{"formula": "Y3GaS6", "sg": "Cmc21", "measured": "band gap 2.88 eV (powder, optical absorption edge)", "xc": "r²SCAN", "calculated smallest direct band-gap energy Eg,dir [eV]": 2.52}
{"formula": "RbCaAs", "sg": "P4/nmm", "xc": "LDA", "maximum zone-center phonon frequency without the nonanalytic correction [cm^-1]": 231}
{"formula": "WSeS (tungsten sulfoselenide)", "sg": "P-3m1", "xc": "derived from a calculation of masses (PBEsol's bands fitted to HSE06's, with spin-orbit coupling)", "HSE06 limited electron DOS mass [m_e]": 1.74}
{"formula": "HgPbP14", "sg": "Pnma", "case": "temperature: 300", "xc": "Boltzmann equation in r2SCAN", "mean relative phonon linewidth at 300 K (r2SCAN) [%]": 1.4}
{"formula": "Rb3(NO2)I2", "sg": "P1", "xc": "r2SCAN+rVV10", "calculated smallest direct band-gap energy Eg,dir [eV]": 3.21}
{"formula": "KNa5B6O12", "sg": "C2", "case": "element: Na", "xc": "a learned potential, harmonic, on a structure that the potential relaxed and DFT didn't", "minimum optical mode frequency at Γ from a machine-learning force field (MLFF, imaginary modes negative) [cm^-1]": 25, "ML-potential frequency of the top Gamma-point phonon excluding the LO shift [cm^-1]": 1591, "minimum phonon frequency over cell-doubling q-points with a machine-learned interatomic potential (negative values denote imaginary frequencies) [cm^-1]": 52, "largest imaginary phonon frequency from a machine-learning potential (given as negative, 0 if none) [cm^-1]": 0, "phonon ω_max (MLIP) [cm^-1]": 1594, "mean phonon frequency ⟨ω⟩ (MLIP) [cm^-1]": 527}
{"formula": "NaCo(CO3)2", "sg": "R-3c", "xc": "r²SCAN", "enthalpy of formation [eV atom⁻¹]": -1.5}
{"formula": "NaNbS3", "sg": "Pna21", "xc": "r2SCAN+rVV10", "energy relative to the most stable decomposition products [meV atom⁻¹]": 100}
{"formula": "Tl2Se (thallium(I) selenide)", "sg": "P31m", "measured": "Tl2Se (phase not stated): cohesive energy 2.37 eV per atom (heats of formation); Tl2Se (tetragonal, P4/n): density 9.05 g/cm³", "xc": "r2SCAN+rVV10", "mass density [g/cm³]": 8.76, "energy relative to the most stable decomposition products [meV atom⁻¹]": -56, "cohesive energy (E_coh) [eV atom⁻¹]": 2.89}
{"formula": "Ba2SbI", "sg": "R-3m", "xc": "r2SCAN+rVV10", "enthalpy of formation [eV atom⁻¹]": -1.7}
{"formula": "PdPtP4", "sg": "P21/c", "xc": "PBEsol, harmonic", "lowest zone-centre optic phonon wavenumber calculated with PBEsol (negative when imaginary) [cm^-1]": 124, "PBEsol maximum zone-center phonon frequency without the nonanalytic term [cm^-1]": 490, "lowest phonon frequency at cell-doubling q-points (PBEsol, negative if imaginary) [cm^-1]": 84, "largest imaginary phonon frequency from PBEsol (shown as negative, 0 if none) [cm^-1]": 0, "ω_max (PBEsol phonons) [cm^-1]": 507, "average phonon frequency (PBEsol) [cm^-1]": 293}
{"formula": "Li2BiSbO6", "sg": "R3", "xc": "r²SCAN", "enthalpy of formation [eV atom⁻¹]": -1.6}
{"formula": "AtO3H", "sg": "P212121", "xc": "r2SCAN+D4", "enthalpy of formation [eV atom⁻¹]": -0.6}
{"formula": "RhAsS", "sg": "Pmn21", "xc": "r2SCAN+rVV10", "Vzz(As) [10²¹ V/m²]": 24.28, "As quadrupolar asymmetry parameter ηQ": 0.10, "⁷⁵As NQR frequency [MHz]": 91.46, "⁷⁵As quadrupole coupling constant [MHz]": 182.61}
{"formula": "Cd3AsI3", "sg": "Pm", "xc": "r2SCAN+rVV10", "enthalpy of formation [eV atom⁻¹]": -0.5}
{"formula": "TlTaF6", "sg": "R-3", "xc": "HSE06", "calculated band gap [eV]": 6.9}